{"formula": "monoclinic HfO6Zr2", "sg": "P2_1/c, no. 14", "xc": "r2SCAN", "net spin moment [μB/atom]": 0.00}
{"formula": "(10-14)-oriented rhombohedral B2FeMoO6 surface", "sg": "R-3, no. 148", "case": "on: cation", "xc": "r2SCAN+U", "energy change upon CO adsorption on a metal or metalloid ion [eV]": -1.09, "energy change upon H2O adsorption on a metal or metalloid ion [eV]": -1.56, "ΔΔE_ads(CO − H2O) at a metal/metalloid ion site [eV]": 0.47}
{"formula": "Na2Li7Mg3Au6In3Sn3", "sg": "P3m1", "xc": "r2SCAN+rVV10", "shear modulus μ [GPa]": 27, "modulus of elasticity in tension [GPa]": 70}
{"formula": "monoclinic ordered BaZr0.5Ti0.5S3", "sg": "Pc, no. 7", "xc": "r2SCAN+rVV10", "D_calc [g/cm^3]": 4.28, "energy relative to the most stable decomposition products [meV atom⁻¹]": 24, "cohesive energy per atom [eV atom⁻¹]": 5.41}
{"formula": "KCuZrTeSe2", "sg": "Pnma", "xc": "r2SCAN", "remark": "another defect is cheaper", "formation energy E_f of the most favorable swap defect between two different elements [eV]": 2.10}
{"formula": "monoclinic Be4Hf10HgSi8Ta2Te4", "sg": "C2/m, no. 12", "xc": "r2SCAN+rVV10", "K0 [GPa]": 52}
{"formula": "monoclinic As5CaGe2Ni9Rh3", "sg": "Pm, no. 6", "xc": "r2SCAN", "D_calc [g/cm^3]": 8.20, "energy relative to the most stable decomposition products [meV atom⁻¹]": 33, "cohesive energy per atom [eV atom⁻¹]": 4.55, "electronic DOS g(EF) [per eV per atom]": 0.59}
{"formula": "monoclinic BPS4 (boron thiophosphate)", "sg": "P2_1, no. 4", "xc": "HSE06", "theoretical Eg [eV]": 3.46, "lab value": "BPS4 (alloy, Ibam): band gap = 3.3 eV (UV-vis-NIR spectroscopy)"}
{"formula": "(102)-oriented tetragonal Fe13Ir3 surface", "sg": "P4/mmm, no. 123", "xc": "r2SCAN", "E_surf [J/m^2]": 2.66}
{"formula": "tetragonal AlCuMg8Te16Zn6", "sg": "I-42m, no. 121", "xc": "HSE06", "theoretical Eg [eV]": 2.17}
{"formula": "(212)-oriented tetragonal Co2NiTi surface", "sg": "P4/mmm, no. 123", "xc": "r2SCAN", "workfunction [eV]": 4.35}
{"formula": "Ba24PaZr2TcO32", "sg": "P4/mmm", "xc": "r2SCAN", "remark": "the magnetic order is undecided", "highest magnetic moment on any atom [μB]": 2.25, "μ0M [T]": 0.04, "lowest energy among non-FM spin configurations, referenced to FM [meV per magnetic atom]": 0.0}
{"formula": "trigonal HfS2 (hafnium(IV) sulfide)", "sg": "P-3m1, no. 164", "xc": "HSE06", "theoretical Eg [eV]": 2.07, "lab value": "band gap = 1.96 eV (1T octahedral layered)"}
{"formula": "(001)-oriented monoclinic CaGaO5Ta surface", "sg": "C2/c, no. 15", "case": "against: SiC", "xc": "band alignment (HSE06, as a correction to r2SCAN)", "remark": "about 0.3 eV more on a face of like energy", "lower of the HSE06 electron and hole injection barriers from cubic SiC at the lowest-energy surface [eV]": 1.15}
{"formula": "monoclinic Cr2O11Te4", "sg": "P2_1/c, no. 14", "xc": "r2SCAN", "E_form [eV atom⁻¹]": -1.47}
{"formula": "LiCuP2N4", "sg": "P2221", "xc": "r2SCAN", "shear modulus μ [GPa]": 111, "modulus of elasticity in tension [GPa]": 278}
{"formula": "cubic Cl4HgLi2", "sg": "Fd-3m, no. 227", "xc": "r2SCAN+rVV10", "volume per atom [Å³ per atom]": 21.4}
{"formula": "orthorhombic ordered Hg0.5Cd0.5Te0.75Se0.25", "sg": "Pmm2, no. 25", "xc": "HSE06", "theoretical lowest direct bandgap [eV]": 0.59, "theoretical SOC-corrected band gap [eV]": 0.34}
{"formula": "Nd3Cu4Ge4", "sg": "Immm", "case": "(011) surface", "xc": "r2SCAN", "workfunction [eV]": 3.47}
{"formula": "(113)-oriented tetragonal Pt5SiTa surface", "sg": "P4/mmm, no. 123", "xc": "r2SCAN", "workfunction [eV]": 5.18}
{"formula": "tetragonal GeHg2SeTe3", "sg": "P-4, no. 81", "case": "Cu at an interstitial site", "xc": "r2SCAN", "remark": "in a cell of 28 atoms", "partial atomic volume of a single added Cu atom [Å3]": 18.6}
{"formula": "pyrochlore LHO", "sg": "Fd-3m, no. 227", "xc": "r2SCAN, of the electrons alone, at long wavelengths", "birefringence δ": 0.000, "refraction index": 2.074}
{"formula": "(10-11)-oriented rhombohedral Eu3Pt2 surface", "sg": "R-3, no. 148", "xc": "RPBE", "remark": "on (10−11), nearest to Eu and Pt", "DFT-RPBE N2 dissociation barrier relative to the adsorbed molecule [eV]": 1.86, "RPBE energy barrier for dissociative chemisorption of N2(g) [eV]": 1.51, "RPBE dissociative adsorption energy of N2 (adjacent fragments) [eV]": 0.19, "RPBE transition-state energy for N2 dissociation [eV]": 1.51}
{"formula": "(100)-oriented orthorhombic NbO5V surface", "sg": "Pnma, no. 62", "xc": "band alignment in G0W0 (on r2SCAN's bands)", "G0W0 ionization potential [eV]": 9.45, "electron affinity χ of the lowest-energy surface from G_0W_0 [eV]": 5.93}
{"formula": "tetragonal AgInS4Se2Sn2", "sg": "I4_1/amd, no. 141", "xc": "r2SCAN", "D_calc [g/cm^3]": 5.20, "energy relative to the most stable decomposition products [meV atom⁻¹]": 5, "cohesive energy per atom [eV atom⁻¹]": 3.37}
{"formula": "(011)-oriented orthorhombic CuLuS3Sr surface", "sg": "Cmcm, no. 63", "xc": "r2SCAN", "E_surf [J/m^2]": 0.59}
{"formula": "hexagonal Al3N4Ta", "sg": "P6_3mc, no. 186", "xc": "DD-r2SCANH with spin-orbit coupling", "DD-r²SCANH direct–fundamental gap difference Eg,dir − Eg [eV]": 0.00}
{"formula": "Cu3PS4", "sg": "Pmn21", "xc": "r2SCAN", "ion-clamped dielectric constant (r²SCAN)": 8.70}
{"formula": "trigonal Al6Bi2C12Hf3NaZr6", "sg": "P-3m1, no. 164", "xc": "r2SCAN", "volume per atom [Å³ per atom]": 13.9}
{"formula": "orthorhombic LaPd2Sn", "sg": "Pmma, no. 51", "xc": "r2SCAN", "D_calc [g/cm^3]": 8.73, "energy relative to the most stable decomposition products [meV atom⁻¹]": 43, "cohesive energy per atom [eV atom⁻¹]": 4.70, "electronic DOS g(EF) [per eV per atom]": 0.57}
{"formula": "trigonal Al2Li2Mg3Se5Te2", "sg": "P-3m1, no. 164", "xc": "r2SCAN", "shear modulus μ [GPa]": 21, "modulus of elasticity in tension [GPa]": 53}
{"formula": "(11-20)-oriented hexagonal InNdNi surface", "sg": "P-62m, no. 189", "case": "spin polarization neglected", "xc": "r2SCAN", "E_surf [J/m^2]": 1.20}